First-principles data

trigonal Zn$_{3}$Hg$_{2}$CdTe$_{6}$ (#156) was studied in Stillinger-Weber (force field), where its bulk modulus B equals 48 GPa.

Within r2SCAN, ZnGeO$_{3}$ ilmenite (biaxial ε$_{∥}$ = +3%, (11$\bar{2}$0) plane) is found to have a static refractive index n(0) averaged over directions of 2.011.

Within r2SCAN, BaCd2O3 (Immm) is found to have a theoretical VBM–CBM gap of 0.8 eV.

tetragonal SnLi$_{2}$MgSe$_{4}$ (#82) was studied in PBEsol, where its mean atomic volume equals 25 A^3/atom.

Within PBEsol, Ca5Bi2O2 (P4/mmm) (remark: doubtful) is found to have a static dielectric constant of 22.

Cd3ZnSTe3 (R3m) (-1.5% biaxial strain in the (11-20) plane) was studied in r2SCAN, where its theoretical VBM–CBM gap equals 0.7 eV.

Within CHGNet 0.3.0 (machine-learned potential), tetragonal Ga$_{4}$CN$_{2}$O (#121) is found to have a mean atomic volume of 12 A^3/atom.

Within M06-SX, MgTlF3 (Pm-3m) (at 8 GPa) is found to have a theoretical VBM–CBM gap of 5.2 eV.

Within HSE06, La5Ag (P4/mmm) (+1% biaxial strain in the (110) plane) is found to have a theoretical VBM–CBM gap of 0.0 eV.

orthorhombic Ga$_{2}$AsSb (#25) was studied in PET-OMAD-S (machine-learned potential), where its formation energy per atom equals -0.2 eV/atom.

orthorhombic HgSO$_{4}$ (#31) was studied in r²SCANh, where its theoretical VBM–CBM gap equals 2.8 eV. Experiment gives HgSO4 (Pmn21) a band gap of 4.13 eV (298 K, UV-Vis-NIR transmittance).

Within HSE06, hexagonal WTiS$_{2}$Te$_{2}$ (#187) is found to have a net magnetic moment μ of 0.0 μB per atom.

Cs3KGaI5 (P1) was studied in SG4 (remark: doubtful), where its electron effective mass equals 0.75 m_e.

Within rVV10, orthorhombic Ag$_{2}$Au$_{2}$Mg$_{4}$SrBa (#38) is found to have an average DOS within approximately ±0.4 eV of the Fermi level of 0.526 states/eV per atom and a BaMg$_{2}$AuAg–SrMg$_{2}$AuAg mixing energy (I4mm endmembers as reference) of 3.914 meV atom⁻¹.

Within PET-MAD-S 1.6 (machine-learned potential), tetragonal Sc$_{2}$AgLiS$_{4}$ (#82) is found to have a lowest optical phonon frequency at Γ (imaginary shown as negative) of 53.45 cm-1.

cubic ZrSi (#221) was studied in optPBE-vdW, where its average DOS within approximately ±0.2 eV of the Fermi level equals 1.479 states/eV per atom, its average Fermi velocity equals 3.103 10⁵ m/s and its ΔE (vs. Cmcm phase) equals 573.7 meV atom⁻¹.

Within PBEsol, tetragonal AuLaO (#129) is found to have a mean atomic volume of 20 A^3/atom.

orthorhombic CdSr$_{2}$Sb$_{2}$ (#36) (uniaxial strain ∥ [001]: +0.5%) was studied in HSE06, where its theoretical lowest direct bandgap equals 1.270 eV, its energy relative to the unstrained structure equals 0.067 meV atom⁻¹ and its uniaxial stress (+ tensile, − compressive) equals 0.128 GPa.

trigonal V$_{3}$TiC$_{2}$P$_{2}$ (#156) was studied in MACE-MPA-0 (machine-learned potential), where its bulk modulus B equals 227 GPa.

Ca2RuIrGaSi (Pmm2) (+2.25% shear strain between [010] and [100]) was studied in PET-MAD-S 1.6 (machine-learned potential), where its energy relative to the unstrained structure equals 2.389 meV atom⁻¹ and its τ equals 1.621 GPa.

MgTe (F-43m) (+2% uniaxial strain along [110]) was studied in PBEsol, where its energy relative to the unstrained structure equals 1.310 meV atom⁻¹ and its uniaxial stress (+ tensile, − compressive) equals 0.631 GPa.

Within PBEsol, cubic AlTiIrNb (#216) (remark: not the ground state) is found to have a mean atomic volume of 15 A^3/atom.

Within SOGGA, trigonal WMo$_{3}$Ti$_{2}$C$_{3}$ (#156) is found to have a theoretical VBM–CBM gap of 0.0 eV.

CuAlSiSe4 (I-4) was studied in HSE06, where its theoretical VBM–CBM gap equals 3.0 eV.